MACE-MPA-0 (machine-learned potential) run on beta-silicon nitride (space group P6₃/m), P63/m before relaxation finished: shear modulus (Hill average) = 127.0 GPa, Young's modulus (Hill average) = 323.8 GPa, elastic constant C11 = 413.9 GPa, elastic constant C12 = 173.7 GPa, elastic constant C13 = 118.8 GPa, elastic constant C33 = 501.9 GPa; vs expt.: shear modulus 120 GPa (ceramic, 298 K, hot-pressed with MgO sintering aid), Young's modulus 310 GPa (ceramic, hot-pressed, Si3N4 > 95%), C11 438 GPa (β, gas-pressure sintered polycrystal, single-crystal constants derived from X-ray elastic constants via Kröner model, X-ray diffraction), C12 195 GPa (β, single crystal), C13 120 GPa (β), C33 574 GPa (single crystal, Brillouin scattering)
PET-OMat-S+D3(BJ) (machine-learned potential) run on In₃P₂As (space group Cm) finished: shear modulus (Hill average) = 28.81 GPa, Young's modulus (Hill average) = 74.61 GPa
PET-OMAD-S (machine-learned potential) run on LaCa₂ (space group Fd3̄m) finished: shear modulus (Hill average) = 48.87 GPa, Young's modulus (Hill average) = 108.5 GPa, elastic constant C11 = 122.8 GPa, elastic constant C12 = 8.17 GPa, elastic constant C44 = 43.92 GPa, Poisson's ratio (Hill average) = 0.110
PET-OMAD-S (machine-learned potential) run on Li6MgCl8 (space group Fm-3m) finished: shear modulus (Hill average) = 18.52 GPa, Young's modulus (Hill average) = 45.89 GPa, elastic constant C11 = 50.99 GPa, elastic constant C12 = 18.47 GPa, elastic constant C44 = 20.20 GPa, Poisson's ratio (Hill average) = 0.239
r²SCAN run on Cs₂ClBr (space group Fm3̄m) finished: shear modulus (Hill average) = 9.30 GPa, Young's modulus (Hill average) = 23.56 GPa, elastic constant C11 = 33.33 GPa, elastic constant C12 = 8.60 GPa, elastic constant C44 = 7.67 GPa
MACE-MPA-0 (machine-learned potential) run on Ni₃Ag₂ (space group R3̄m) finished: shear modulus (Hill average) = 45.23 GPa, Young's modulus (Hill average) = 122.1 GPa, elastic constant C11 = 229.8 GPa, elastic constant C12 = 112.6 GPa, elastic constant C13 = 80.61 GPa, elastic constant C33 = 212.2 GPa
PET-OMAD-S (machine-learned potential) run on Ta2WMo2C5 (space group P3m1) finished: shear modulus (Hill average) = 186.0 GPa, Young's modulus (Hill average) = 465.2 GPa, elastic constant C11 = 529.0 GPa, elastic constant C12 = 171.3 GPa, elastic constant C13 = 178.8 GPa, elastic constant C33 = 702.4 GPa
PET-OMAD-S (machine-learned potential) run on In₄PAs₂Sb (space group Pmm2) finished: shear modulus (Hill average) = 23.55 GPa, Young's modulus (Hill average) = 61.35 GPa, Poisson's ratio (Hill average) = 0.303, Vickers hardness (empirical estimate) = 3.556 GPa, longitudinal speed of sound in a polycrystal = 3.902 km/s, transverse speed of sound in a polycrystal = 2.075 km/s
SevenNet-l3i5 (machine-learned potential) run on NbBa₂CeO₆ (space group P4/mmm) finished: shear modulus (Hill average) = 58.79 GPa, Young's modulus (Hill average) = 152.2 GPa, elastic constant C11 = 235.0 GPa, elastic constant C12 = 71.94 GPa, elastic constant C13 = 66.58 GPa, elastic constant C33 = 229.7 GPa
MACE-MPA-0 (machine-learned potential) run on MnPdCo (space group P3̄m1) (remark: not the ground state) finished: shear modulus (Hill average) = 62.04 GPa, Young's modulus (Hill average) = 158.4 GPa, elastic constant C11 = 201.2 GPa, elastic constant C12 = 58.80 GPa, elastic constant C13 = 75.03 GPa, elastic constant C33 = 256.6 GPa
rev-vdW-DF2 run on 3R-tungsten diselenide finished: shear modulus (Hill average) = 35.62 GPa, Young's modulus (Hill average) = 86.35 GPa, elastic constant C11 = 191.3 GPa, elastic constant C12 = 38.86 GPa, elastic constant C13 = 14.18 GPa; vs expt.: WSe2 (P63/mmc): Young's modulus 258.6 GPa (monolayer)
MACE-MPA-0 (machine-learned potential) run on CuAgRbBr₄ (space group P4₂/mmc) finished: shear modulus (Hill average) = 7.94 GPa, Young's modulus (Hill average) = 20.38 GPa, highest zone-centre vibration of the computed cell = 183.1 cm⁻¹, energy relative to the I-4m2 order = 0.017 meV/atom, Poisson's ratio (Hill average) = 0.283
PET-OMAD-S (machine-learned potential) run on AuYLiP₂ (space group Pmmm) finished: shear modulus (Hill average) = 37.50 GPa, Young's modulus (Hill average) = 99.24 GPa, Poisson's ratio (Hill average) = 0.323, longitudinal speed of sound in a polycrystal = 4.502 km/s, transverse speed of sound in a polycrystal = 2.301 km/s, elastic Debye temperature = 300.6 K
PET-OMat-S (machine-learned potential) run on Cd₃SSeTe (space group P3m1) finished: shear modulus (Hill average) = 14.52 GPa, Young's modulus (Hill average) = 39.09 GPa, elastic constant C11 = 65.69 GPa, elastic constant C12 = 31.34 GPa, elastic constant C13 = 29.02 GPa, elastic constant C33 = 71.88 GPa
MACE-MPA-0 (machine-learned potential) run on CrZrN₂ (space group P3̄m1) (remark: not the ground state) finished: shear modulus (Hill average) = 98.23 GPa, Young's modulus (Hill average) = 251.1 GPa, elastic constant C11 = 291.6 GPa, elastic constant C12 = 61.22 GPa, elastic constant C13 = 155.2 GPa, elastic constant C33 = 495.7 GPa
SevenNet-l3i5 (machine-learned potential) run on PtSr₂SeO₆ (space group C2/m) finished: shear modulus (Hill average) = 23.67 GPa, Young's modulus (Hill average) = 62.53 GPa, Poisson's ratio (Hill average) = 0.321, longitudinal speed of sound in a polycrystal = 3.903 km/s, transverse speed of sound in a polycrystal = 2.004 km/s, elastic Debye temperature = 268.8 K